| Formula | Space group | System | Functional | Remark | Result | experiment |
|---|---|---|---|---|---|---|
| potassium peroxide (KO) | No. 12 | - | HSE06 | - | computed band gap 3.66 eV | - |
| MgCuNi2C | P4/mmm | - | PET-OMat-S (machine-learned potential) | - | elastic stiffness constant C44 39.69 GPa; Poisson's ratio (Hill) 0.331; isotropic aggregate V_P 6.182 km s⁻¹; polycrystalline shear wave velocity 3.106 km s⁻¹; Debye temperature from elastic constants 461.1 K | - |
| Nb4Ir | I4/m | - | HSE06 | - | enthalpy of formation -0.35 eV per atom | - |
| Cs2Cd3Zr2S8 | No. 2 | - | GGA-PBEsol | - | volume 28.3 Å^3/atom | - |
| Sn6S3Te2Se | No. 8 | - | r²SCAN | doubtful: the gap is so narrow that the bands may be inverted | hole effective mass m_h* harmonically averaged over directions 0.100 m_0 | - |
| YHfAl6 | No. 187 | - | GGA-PBEsol | - | enthalpy of formation -0.37 eV per atom | - |
| Al5C3N | P63mc | - | r²SCAN | without LO-TO splitting | ω_max(Γ) 894 cm^-1 | highest zone-centre phonon = 855 cm⁻¹ (powder, Raman backscattering) |
| PbCdSnS3 | No. 156 | +1.5% biaxial strain in the (0001) plane | HSE06 | - | computed band gap 0.91 eV | - |
| BaGaSb | No. 156 | - | GGA-PBEsol | - | bulk modulus B_0 39 GPa | - |
| silver aluminum diselenide (AgAlSe2) | No. 115 | -1.2% biaxial strain in the (001) plane | PBEsol+D3(BJ) | - | volume 23.2 Å^3/atom | unstrained AgAlSe2 (I-42d): volume = 23.83 Å³/atom (diffraction) |
| SrTi2Pt2 | I4/mmm | - | LDA | - | volume 19.9 Å^3/atom | - |
| WMoN | No. 10 | - | r2SCAN+SOC | - | computed band gap 0.00 eV | - |
| Zn2SnSiAs4 | No. 121 | +0.8% biaxial strain in the (001) plane | HSE06 | - | lowest zone-centre optic mode frequency (negative when imaginary) 72.31 cm^-1 | - |
| Nb5VAl2 | No. 139 | - | GGA-PBEsol | - | volume 16.5 Å^3/atom | - |
| CH5NO2 | No. 7 | at 2 GPa | DD-RSH-CAM | - | computed smallest direct gap 9.479 eV | - |
| Pb3CdSn2Se6 | Amm2 | - | HSE06 | - | enthalpy of formation -0.52 eV per atom | - |